rSCAN predicts that greenockite (cadmium sulphide) (-2.4% (11-20) biaxial strain) has a directionally averaged hole effective mass (harmonic mean) of 0.409 m0. When unstrained CdS (P63mc) is measured, the hole mass is 0.81 m_e (300 K).

vdW-DF-C09 gives WRh (Pm-3m) (remark: doubtful: the cell is unstable against strain in DFT) an elastic constant C11 of 46.66 GPa, an elastic constant C12 of 435.7 GPa and an elastic constant C44 of 90.14 GPa.

PBEsol gives marcasite-type chromium diantimonide (remark: not the ground state) a magnetic moment of 0.67 μ_B/atom. Measurements on CrSb2 (I4/mcm) find a saturation moment per atom of 0.4 μB (saturation moment).

rev-vdW-DF2 predicts that W2O3S3 (Cmm2) (at 2 gigapascals) has a theoretical band gap Eg of 0.00 eV.

MACE-MPA-0 (machine-learned potential) gives LaLuSc2O6 (P-3m1) a formation enthalpy of -3.66 eV/atom.

PBEsol predicts that CsCl-type potassium bromide has a mean atomic volume of 30.4 Å^3/atom. As measured, KBr (Fm-3m) has a volume of 35.69 Å³/atom (diffraction).

PBEsol gives Sc2ZnSnO6 (P-6m2) a formation enthalpy of -2.44 eV/atom.

PBEsol gives MgZnO2 (P3m1) (P3m1 order with 33% unlike pairs) a mean atomic volume of 11.8 Å^3/atom.